Calculated properties

| Crystal | Symmetry | Case | Method | Remark | Result | experiment |
|---|---|---|---|---|---|---|
| hydrogen-passivated germanium (110) surface | - | reaction GeH2(g) + H* → GeH3* (insertion in a surface bond) at a surface Ge atom, periodic surface cell, 1.36 nm² | ωB97M-V//r²SCAN+rVV10 with a CCSD(T) cluster correction | not checked against measurements | adsorption energy prior to reaction, negative for binding -0.73 eV; reaction energy relative to the separated reactants -2.20 eV | - |
| monoclinic HfO2 | P21/c | Ta on Hf's site next to interstitial H, charge 0, C1 symmetry | RPBE at r²SCAN's lattice | - | H–Ta bond length at the defect 1.765 Å | - |
| rhombohedral B₁₃N₂ | - | - | rev-vdW-DF2 | has imaginary modes | volume 7.2 Å^3/atom | volume 7.00 Å³/atom (297 K, diffraction) |
| CsCl-structured RuAl(110) with a thin Si₃N₄ capping layer made by melt-quenching | - | layer atom density 49 per nm², sample mean (N = 2), simulation cell area 101 Å² | LAK + Boltzmann transport | the same calculation in r2SCAN missed its lab check on pure metals; a learned potential made the layer | diffuse scattering fraction 1 - p (0 for specular scattering) 0.771; Δρ·d per surface, thick-film limit, averaged over current directions 8.44 μΩ cm nm; excess resistivity × film thickness per surface, thick-film limit, for current flow along [001] 4.51 μΩ cm nm; excess resistivity × film thickness per surface, thick-film limit, for current flow along [1-10] 12.38 μΩ cm nm | - |